Computed values

In5P4As [R3m] (-3% biaxial strain in the (0001) plane) was studied in GFN1-xTB (tight binding), where its strain energy equals 17.59 meV atom⁻¹ and its average in-plane stress (tensile positive) equals -3.540 GPa.
Within r2SCAN, B1 Ga1 N1 P1 [P3m1, trigonal] (remark: without LO-TO splitting) is found to have a highest optical phonon frequency at Γ of 870 1/cm.
Within SevenNet-l3i5 (machine-learned potential), Ga2PSb [P-4m2] (on the lattice of In2PSb) is found to have a Hill shear modulus of 20.98 GPa, a polycrystalline Young's modulus (Hill) of 36.90 GPa, an elastic constant C11 of 38.90 GPa, an elastic constant C12 of -4.55 GPa, an elastic constant C13 of -2.29 GPa and an elastic constant C33 of 30.02 GPa.
Within r2SCAN+D3(BJ), LiCdAuSn [F-43m] (remark: doubtful) is found to have a mean magnitude of the group velocity on the Fermi surface of 10.98 10⁵ m/s.
Within PET-MAD-S 1.6 (machine-learned potential), As1 Cu1 Zn1 [F-43m, cubic] is found to have an atomic volume of 16.5 Å^3/atom.
Within PBEsol, Y2Sc4InN7 [I4mm] (+0.75% shear strain between [100] and [001]) is found to have a strain energy of 0.287 meV atom⁻¹ and a shearing stress (τ) of 0.998 GPa.
Within LDA, In1 Sn3 [Fm-3m, cubic] is found to have a density of states N(E) averaged over approximately EF ± 0.2 eV of 0.562 states/eV per atom and a mean magnitude of the group velocity on the Fermi surface of 10.91 10⁵ m/s.
Pb4 Se7 Sn3 [R3m, rhombohedral] was studied in MACE-MPA-0 (machine-learned potential), where its formation energy equals -0.51 eV atom⁻¹.
Within PBE, Ag3 Sb1 Se3 [R3c, rhombohedral] is found to have an atomic volume of 25.9 Å^3/atom.
NaMnSn3O8 [Cm] was studied in PBE+U, where its magnetic moment equals 0.31 μB/atom.
Within PET-OMAD-S (machine-learned potential), ordered Si0.5Ge0.25Sn0.25 [P3m1, trigonal] (+3% (0001) biaxial strain, out-of-plane dimension fixed) is found to have a frequency of the lowest Γ-point optical mode (negative values denote imaginary frequencies) of 64.42 1/cm.
Within CHGNet 0.3.0 (machine-learned potential), L12 trinickel silicide is found to have an atomic volume of 10.7 Å^3/atom.
Within HSE03, ThTi2O6 (thorium titanate) [C2/m, monoclinic] (+3% uniaxial strain parallel to [001]) is found to have a calculated electronic band gap of 4.40 eV.
Cs2 F6 Rb1 Y1 [Fm-3m, cubic] was studied in SevenNet-0 (machine-learned potential), where its atomic volume equals 23.7 Å^3/atom. When it is measured, the volume is 22.29 Å³/atom (diffraction).
Within CHGNet 0.3.0 (machine-learned potential), Pd (palladium) is found to have a bulk modulus K of 161 GPa. Experimentally, it has a bulk modulus of 189 GPa (fcc).
Within r2SCAN, Al1 B3 N3 P1 [Pmm2, orthorhombic] is found to have an electron effective mass m* of 0.51 mₑ.